Ca1 Cl2 O4 Sb2 Sr1 (Amm2) by MACE-MPA-0+D3(BJ) (machine-learned potential) => enthalpy of formation -2.34 eV atom⁻¹
Cd4 Sn1 Te5 (I4/mmm) by GGA-PBEsol (remark: without LO-TO splitting) => ω_max(Γ) 127 cm-1
Bi2 Ca1 Mg2 (P-3m1), -0.75% biaxial strain in the (0001) plane by r²SCAN => average volume per atom 29.7 A^3/atom; vs lab value: unstrained Bi2 Ca1 Mg2 (P-3m1): volume 29.76 Å³/atom (diffraction)
WZ gallium arsenide, +1.5% biaxial strain in the (11-20) plane by DFT-LDA => min. optical phonon freq. at Γ (imag. as negative) 57.18 cm-1
Bi1 Cu1 Te1 (Pmn2₁) by SevenNet-0 (machine-learned potential) (remark: doubtful: it relaxed to a cell whose proportions differ from the given one's by over 8%) => average volume per atom 25.6 A^3/atom
Co1 Ir1 Ru2 Sc2 (C2/m) by GGA-PBEsol => average volume per atom 15.2 A^3/atom
Co1 Ir1 Nb1 Ru1 (Pmmm) by HSE => average volume per atom 13.5 A^3/atom
AgCuCl6 (P312) by SevenNet-l3i5 (machine-learned potential) => min. optical phonon freq. at Γ (imag. as negative) 36.07 cm-1
Bi1 Sb1 Sc2 (P6₃/mmc), +1.5% biaxial strain in the (0001) plane by GGA-PBEsol => average volume per atom 25.9 A^3/atom
Be2 Ge1 P4 Sn1 (I-4) by PET-OMAD-S (machine-learned potential) => elastic stiffness constant C44 62.67 GPa, Poisson's ratio (Voigt–Reuss–Hill average) 0.240, polycrystalline P-wave velocity 6.238 km/s, transverse acoustic velocity vT in polycrystalline form 3.647 km/s, Debye temperature (elastic) 456.1 K
Ag1 Cd1 La1 Sb2 (P3m1), at 2 GPa by PET-OMat-S+D3(BJ) (machine-learned potential) => min. optical phonon freq. at Γ (imag. as negative) 46.12 cm-1
F4 Mo1 N2 (P-1), +1.6% uniaxial strain along [100], other dimensions held by r²SCAN+rVV10 => magnetic moment per atom 0.29 μB per atom
As2 La1 Pd2 (Fmmm) by PBEsol+DMFT => largest paramagnetic-state d-shell local moment at long times 0.000 μ_B, largest equal-time local magnetic moment of any d shell 0.731 μ_B, effective mass enhancement 1.016
C54 titanium disilicide (Fddd), -1% biaxial strain in the (010) plane by GGA-PBEsol => electron-phonon coupling strength λ 0.260, electronic mean free path ℓ at 300 K 13.22 nm
Au1 C2 Nb4 S1 (P-6m2) by r²SCAN+D3(BJ) => enthalpy of formation -0.78 eV atom⁻¹
Ga1 Mg1 Rh1 Ti1 (F-43m) by GLLB-SC (remark: doubtful) => hole effective mass (harmonic mean over directions) 0.910 mₑ